First-principles data

DFT-HSE06 run on triclinic Cu2Mo4O13 (space group P-1, #2) finished: theoretical smallest direct gap = 1.75 eV
DFT-HSE06 run on monoclinic GdCu8Mg3AlSi3Te4Se12 (space group Pm, #6) finished: theoretical smallest direct gap = 1.19 eV
DFT-r2SCAN run on Ni3ZnSi4As (space group C2/c) finished: net magnetic moment μ = 0.00 μ_B/atom
DFT-HSE06 run on monoclinic PdSn3V16O48 (space group P2, #3) finished: theoretical bandgap energy = 2.73 eV
DFT-r2SCAN run on cubic LiBa4Lu3H6O6 (space group Im-3m, #229) finished: ρ = 6.36 g/cm3, energy relative to competing phases = 49 meV atom⁻¹, cohesive energy = 4.82 eV/atom
DFT-r2SCAN run on rhombohedral ScZr3C2 (space group R-3m, #166) finished: compression modulus = 115 GPa
DFT-r2SCAN run on B2TeO6 (space group R-3) finished: ρ = 3.89 g/cm3, cohesive energy = 5.31 eV/atom
DFT-r2SCAN run on La3O4I (space group P4/mmm) finished: net magnetic moment μ = 0.00 μ_B/atom
DFT-r2SCAN run on K31Ga11Te12 (space group P3) finished: volume per atom = 42.4 Å³/atom
PBEsol ΔSCF, scaled to measurement run on orthorhombic BaCaSiO4 (space group Pnma, #62) (remark: in a strongly distorted host) finished: estimated position of the lowest-energy 4f–5d absorption of trivalent cerium = 3.35 eV
r2SCAN+rVV10 run on tetragonal KBiWMoO8 (space group I-4, #82) finished: net magnetic moment μ = 0.00 μ_B/atom
DFT-r2SCAN run on trigonal Hf3TaWSi3N (0001) (space group P-31m, #162) finished: vacuum work function = 3.61 eV
r2SCAN+rVV10 run on orthorhombic BiGa3O6F2 (100) (space group Cmmm, #65) finished: ionisation potential from a semi-local functional = 8.00 eV, electron affinity χ from a semilocal functional = 7.05 eV
DFT-PBEsol run on orthorhombic MoRe2B (010) (space group Cmcm, #63) finished: specific surface energy = 3.20 J/m²
r2SCAN+rVV10 run on monoclinic Hg2In4Sn2SeS11 (112) (space group C2/m, #12) finished: specific surface energy = 0.45 J/m²
DFT-r2SCAN run on cubic ScCo2Zn (space group Fm-3m, #225) finished: maximum on-site magnetic moment = 1.08 Bohr magnetons, spontaneous magnetization = 0.00 T, absolute spin polarisation at the Fermi level = 0.00 %, magnetic energy difference ΔE = E_other − EFM (lowest-energy other order) = -61.8 meV per magnetic atom